Simulation summary

CdGaSbSe (R3m) by HSE06 => calculated smallest direct gap 0.97 eV
Cd3(BO3)As (R3c) by HSE06 => calculated smallest direct gap 1.69 eV
VReO6 (C2) by r2SCAN => calculated smallest direct gap 2.15 eV
BaB2O3F2 (P31m) by r2SCAN => calculated smallest direct gap 7.84 eV
GeClF (P2_1/c) by HSE06 => calculated smallest direct gap 4.82 eV
Zn2P2Se6 (R-3) by HSE06+D3 => calculated smallest direct gap 2.63 eV, crystallographic density D_x 5.13 g/cm³, energy above the convex hull of competing phases -33 meV atom⁻¹
RbZrCl5 (C2/m) by HSE06 => calculated smallest direct gap 4.16 eV
chalcopyrite AgAlTe2 by HSE06 => calculated smallest direct gap 2.07 eV; vs measured: band gap = 2.27 eV (chalcopyrite, direct)
BaSrZnWO6 (F-43m) by HSE06 => calculated smallest direct gap 4.60 eV; vs measured: BaSrZnWO6 (Fm-3m): band gap = 3.5 eV (powder, 295 K, diffuse reflectance)
PbO (Pnma) by HSE06 => calculated smallest direct gap 2.81 eV; vs measured: PbO (P4/nmm): smallest direct gap = 2.84 eV (300 K, optical absorption)
NaCdSb (Pnma) by HSE06 => calculated smallest direct gap 0.62 eV
NaGeP (R3m) by HSE06 => calculated smallest direct gap 2.23 eV
chalcopyrite CdSnP2 (I-42d) by HSE06+D3 => calculated smallest direct gap 1.37 eV, crystallographic density D_x 4.97 g/cm³, energy above the convex hull of competing phases -32 meV atom⁻¹; vs measured: band gap = 1.17 eV (chalcopyrite, 298 K, direct), density = 4.85 g/cm³ (chalcopyrite, 298 K, X-ray)
CaCdPCl (P-3m1) by HSE06 => calculated smallest direct gap 2.41 eV
RbMgSF (P63mc) by HSE06 => calculated smallest direct gap 4.65 eV
Sr3In2P4 (Pnnm) by HSE06 => calculated smallest direct gap 1.33 eV